Computed values

1. TaVS5 (P2/m): PET-MAD-S 1.6 (machine-learned potential) (remark: without LO-TO splitting) ω_max(Γ) 413 1/cm
2. SeSnO4 (Cmmm): PET-OMAD-S (machine-learned potential) (remark: without LO-TO splitting) ω_max(Γ) 640 1/cm
3. YTaO4 (P-4m2): MACE-MPA-0+D3(BJ) (machine-learned potential) (remark: without LO-TO splitting) ω_max(Γ) 672 1/cm; vs experiment: YTaO4 (C2/c): highest zone-centre phonon = 825 cm⁻¹ (powder, Raman at room temperature)
4. hcp Cu, uniaxially strained by +3% along [11-20], zero transverse strain: GFN1-xTB (tight binding) (remark: without LO-TO splitting) ω_max(Γ) 140 1/cm
5. NbWTe4, two-dimensional crystal: DFT-PBE (remark: without LO-TO splitting) ω_max(Γ) 260 1/cm
6. Sn2HgN2 (P4mm): PET-OMAD-S (machine-learned potential) (remark: without LO-TO splitting) ω_max(Γ) 461 1/cm
7. Sc2InN3 (P-3m1), -1.2% biaxial strain parallel to (0001): DFT-PBE (remark: without LO-TO splitting) ω_max(Γ) 619 1/cm
8. GeC (P3m1), -4.5% biaxial strain in the (0001) plane: DFT-PBEsol (remark: without LO-TO splitting) ω_max(Γ) 814 1/cm
9. In3Ga2AlP6 (Cm): PET-OMAD-S (machine-learned potential) (remark: without LO-TO splitting) ω_max(Γ) 417 1/cm
10. NbSe2, two-dimensional crystal, in-plane εxx = εyy = -1.2%: DFT-r2SCAN (remark: without LO-TO splitting) ω_max(Γ) 302 1/cm
11. TiB2 (P6/mmm), on the lattice of HfB2: rev-vdW-DF2 (remark: without LO-TO splitting) ω_max(Γ) 751 1/cm
12. Ni3Cu3Sn2 (Pm): PET-OMat-S (machine-learned potential) (remark: without LO-TO splitting) ω_max(Γ) 236 1/cm
13. rock-salt MgO, (111) biaxial strain, ε∥ = +4.5%, ε⊥ = 0: DFT-PBEsol (remark: without LO-TO splitting) ω_max(Γ) 310 1/cm; vs experiment: unstrained MgO (rocksalt, Fm-3m): highest zone-centre phonon = 396.5 cm⁻¹ (single crystal, 295 K, infrared reflectance)
14. MgZnTe2 (Pmn21): SevenNet-0+D3(BJ) (machine-learned potential) (remark: without LO-TO splitting) ω_max(Γ) 272 1/cm
15. Hf2SnSiO8 (I-4m2), +3% biaxial strain in the (100) plane: DFT-PBEsol (remark: without LO-TO splitting) ω_max(Γ) 884 1/cm
16. ordered Ta0.5Nb0.5P (Pc), -1% biaxial strain parallel to (001): DFT-PBEsol (remark: without LO-TO splitting) ω_max(Γ) 424 1/cm
17. B1 PbSe: PET-OMat-S (machine-learned potential) (remark: without LO-TO splitting) ω_max(Γ) 25 1/cm; vs experiment: zone-centre TO phonon = 44 cm⁻¹ (300 K)
18. cubic CdSe (F-43m): DFT-r2SCAN (remark: without LO-TO splitting) ω_max(Γ) 163 1/cm; vs experiment: zone-centre TO phonon = 169 cm⁻¹ (zincblende, 300 K)
19. Hg2SbCl (R3m): MACE-MPA-0 (machine-learned potential) (remark: without LO-TO splitting) ω_max(Γ) 155 1/cm
20. TaW3 (Ama2): PET-OMat-S (machine-learned potential) (remark: without LO-TO splitting) ω_max(Γ) 246 1/cm
21. SiO2 (P6222): DFT-r2SCAN (remark: without LO-TO splitting) ω_max(Γ) 1206 1/cm; vs experiment: SiO2 (P42/mnm): highest zone-centre phonon = 966.2 cm⁻¹ (Raman)
22. Ge5Si (Imm2), -0.75% biaxial strain parallel to (001): DFT-PBEsol (remark: without LO-TO splitting) ω_max(Γ) 391 1/cm
23. antifluorite Rb2S (Fm-3m), -2% biaxial strain parallel to (001): MACE-MPA-0 (machine-learned potential) (remark: without LO-TO splitting) ω_max(Γ) 141 1/cm
24. Co2PdGe (Fm-3m): DFT-PBEsol (remark: without LO-TO splitting) ω_max(Γ) 246 1/cm